Computed values

According to RPBE, the calcium titanium tin oxide Ca2TiSnO6 (P4/mmm, No. 123) (remark: doubtful: it includes the strain energy of another functional's geometry) has a heat of formation of -2.37 eV/atom.

At the WC level, the lead hafnium oxide PbHfO3 (R3m, No. 160) shows a V/N of 14.1 Å^3/atom. Experimentally, PbHfO3 (Pbam) has a volume of 13.97 Å³/atom (diffraction).